{"formula": "PtIn4", "sg": "#221", "xc": "PET-OMat-S (machine-learned potential)", "lowest Γ-point phonon frequency excluding acoustic modes (imaginary reported as negative) [cm⁻¹]": -31.30}
{"formula": "SrCaNI", "sg": "#164", "xc": "AM05", "remark": "doubtful", "hole eff. mass (directional harmonic avg.) [m_e]": 4.015}
{"formula": "Cs3RbLi2P2", "sg": "#6", "xc": "HSE06", "calculated Eg (direct) [eV]": 1.601}
{"formula": "CaCu2SiAs", "sg": "#107", "xc": "LDA", "ΔHf [eV per atom]": -0.5}
{"formula": "MgSc2Ir", "sg": "#123", "xc": "HSE06", "ΔHf [eV per atom]": -0.7}
{"formula": "Ga4PAs2Sb", "sg": "#111", "xc": "LDA", "remark": "without LO-TO splitting", "highest-frequency Γ mode without LO–TO splitting [cm⁻¹]": 340}
{"formula": "A15 Ta3Au", "case": "uniaxial [001] strain of -0.5%", "xc": "HSE12s", "volume per atom [Å³/atom]": 18, "experimental value": "unstrained Ta3Au (Pm-3n): volume 17.78 Å³/atom (diffraction)"}
{"formula": "KVCl6", "sg": "#216", "xc": "AM05", "ΔHf [eV per atom]": -1.2}